Computed values

- Pb2Sn2S3Te (No. 38): r2SCAN+rVV10 lattice constant a 8.519 Å, lattice constant b 4.207 Å, lattice constant c 11.92 Å, density 6.809 g/cm³, mean distance to the nearest neighbour 2.717 Å, mean distance from S to its nearest neighbour 2.605 Å
- ordered Ga0.6Al0.4As (No. 119): r²SCAN lattice constant a 4.014 Å, lattice constant c 28.30 Å, density 4.645 g/cm³, mean distance to the nearest neighbour 2.454 Å, shortest distance between two atoms 2.454 Å
- Ac4CoCl5 (No. 71): r²SCAN lattice constant a 4.105 Å, lattice constant b 8.652 Å, lattice constant c 17.61 Å, density 6.077 g/cm³, mean distance to the nearest neighbour 3.007 Å, shortest distance between two atoms 2.798 Å
- KMgAgS2 (No. 13): HSE lattice constant a 7.173 Å, lattice constant b 5.972 Å, lattice constant c 6.404 Å
- Sr2GaSbP (No. 11): r²SCAN lattice constant a 7.393 Å, lattice constant b 4.444 Å, lattice constant c 9.712 Å, density 4.341 g/cm³, mean distance to the nearest neighbour 2.633 Å, β of the conventional cell 107.5 °
- Al4P2AsSb (No. 38): r²SCAN lattice constant a 4.026 Å, lattice constant b 8.063 Å, lattice constant c 11.42 Å
- Ti4SnC2Se (No. 187), Hf_Ti (site 1 of 2), on 1 of 16 sublattice sites: r²SCAN lattice constant a 3.229 Å, lattice constant c 12.72 Å, mean distance from the doped site to its 3 nearest neighbours 2.238 Å, change in volume per atom 1.279 %
- NaCl-type BaO, Si_O, Si doping level: 3.7%: r²SCAN lattice constant a 5.593 Å, mean distance from the doped site to its 6 nearest neighbours 3.058 Å, change in volume per atom 2.659 %
- Cs2NaYbCl6 (No. 225): GGA-PBEsol lattice constant a 10.60 Å [observed: a = 10.677 Å (elpasolite (cubic K2NaAlF6 type), powder X-ray diffraction)]
- LaAg3Zn2 (No. 194), Zr_La, on 1 of 6 sublattice sites: r²SCAN lattice constant a 4.554 Å, lattice constant c 13.13 Å, mean distance from the doped site to its 14 nearest neighbours 3.139 Å, change in volume per atom -3.011 %
- Bi5S8 (No. 216), P_S (3-fold site), on 1 of 16 sublattice sites: r²SCAN lattice constant a 11.63 Å, mean distance from the doped site to its 3 nearest neighbours 2.706 Å, change in volume per atom -0.254 %
- skippenite (Bi2Se2Te): r2SCAN+rVV10 lattice constant a 4.236 Å, lattice constant c 29.81 Å [observed: a = 4.183, c = 29.137 Å (tetradymite-type)]
- InAl4N2P3 (No. 160), As_P (site 2 of 3), As doping level: 8.33%: r²SCAN lattice constant a 3.657 Å, lattice constant c 44.95 Å, mean distance from the doped site to its 4 nearest neighbours 2.362 Å, change in volume per atom 0.592 %
- Bi4S5Se (C2/m): r²SCAN lattice constant a 17.79 Å, lattice constant b 4.083 Å, lattice constant c 8.276 Å, density 6.103 g/cm³, mean distance to the nearest neighbour 2.681 Å, β of the conventional cell 103.3 °
- Ca3Zn2Ga (No. 164): GGA-PBEsol lattice constant a 5.106 Å, lattice constant c 12.55 Å, density 3.759 g/cm³, mean distance to the nearest neighbour 3.110 Å, shortest distance between two atoms 3.099 Å
- HgGeTe (No. 156), Ga_Hg, Ga doping level: 11.1%: r2SCAN+rVV10 lattice constant a 4.143 Å, lattice constant c 5.382 Å, change in volume per atom -1.308 %
- ordered MoSe1.5Te0.5 (No. 156): r2SCAN+rVV10 lattice constant a 3.366 Å, lattice constant c 13.37 Å
- ordered Sc0.5Al0.5N (No. 26), Fe_Al, on 1 of 8 sublattice sites: GGA-PBEsol lattice constant a 3.427 Å, lattice constant b 6.118 Å, lattice constant c 4.446 Å, mean distance from the doped site to its 4 nearest neighbours 2.001 Å, change in volume per atom 0.294 %
- Sc3Pd2 (R-3), W substituting for Sc (10-fold site), 1 in 18: r²SCAN lattice constant a 8.181 Å, lattice constant c 15.32 Å, mean distance from the doped site to its 10 nearest neighbours 2.978 Å, change in volume per atom -1.444 %
- Ca3Zn2As4 (No. 12): r²SCAN lattice constant a 15.43 Å, lattice constant b 4.169 Å, lattice constant c 6.749 Å
- D024 TiPd3 (No. 194), Ba_Ti (site 2 of 2), on 1 of 12 sublattice sites: GGA-PBEsol lattice constant a 5.522 Å, lattice constant c 8.968 Å, mean distance from the doped site to its 12 nearest neighbours 2.891 Å, change in volume per atom 2.325 %
- ZnTe (No. 216), vanadium-for-zinc substitution, V doping level: 25%: r²SCAN lattice constant a 6.162 Å, mean distance from the doped site to its 4 nearest neighbours 2.695 Å, change in volume per atom 2.373 %
- Mg2Al4Si5O18 (No. 66): r²SCAN lattice constant a 9.722 Å, lattice constant b 17.09 Å, lattice constant c 9.370 Å [observed: a = 9.732, b = 17.047, c = 9.346 Å (diffraction, on the paper's own axes)]
- BaAu2O2 (No. 70): r²SCAN lattice constant a 8.493 Å, lattice constant b 8.495 Å
- In5N2P2Sb (No. 119): r²SCAN lattice constant a 3.957 Å, lattice constant c 29.09 Å
- RuIr (No. 8), Au_Ru (site 5 of 5), on 1 of 15 sublattice sites: r²SCAN lattice constant a 16.62 Å, lattice constant b 2.725 Å, lattice constant c 6.419 Å, mean distance from the doped site to its 12 nearest neighbours 2.756 Å, change in volume per atom 0.919 %
- L12 Pd3Sn, Ni_Pd, on 1 of 24 sublattice sites: r²SCAN lattice constant a 3.992 Å, mean distance from the doped site to its 12 nearest neighbours 2.785 Å, change in volume per atom -0.773 %
- Pb8S5Se3 (Pm): r²SCAN lattice constant a 7.409 Å, lattice constant b 4.278 Å, lattice constant c 14.19 Å
- InGa5P6 (No. 25), Si_Ga (site 3 of 3), on 1 of 10 sublattice sites: GGA-PBEsol lattice constant a 3.904 Å, lattice constant b 11.82 Å, lattice constant c 5.401 Å, mean distance from the doped site to its 4 nearest neighbours 2.281 Å, change in volume per atom -0.486 %
- ZrTiNb2N4 (No. 156), O_N (next to 3 Nb and 3 Ti), on 1 of 16 sublattice sites: r²SCAN lattice constant a 3.009 Å, lattice constant c 10.94 Å, mean distance from the doped site to its 6 nearest neighbours 2.243 Å, change in volume per atom 0.195 %
- SnZnSSe (No. 156): r2SCAN+rVV10 lattice constant a 3.856 Å, lattice constant c 15.89 Å, density 4.789 g/cm³, mean distance to the nearest neighbour 2.480 Å, mean spacing of the layers 7.946 Å
- SnSb2Te4 (No. 166), Ga_Sb, on 1 of 8 sublattice sites: r2SCAN+rVV10 lattice constant a 4.299 Å, lattice constant c 41.87 Å, mean distance from the doped site to its 6 nearest neighbours 2.979 Å, change in volume per atom -2.058 %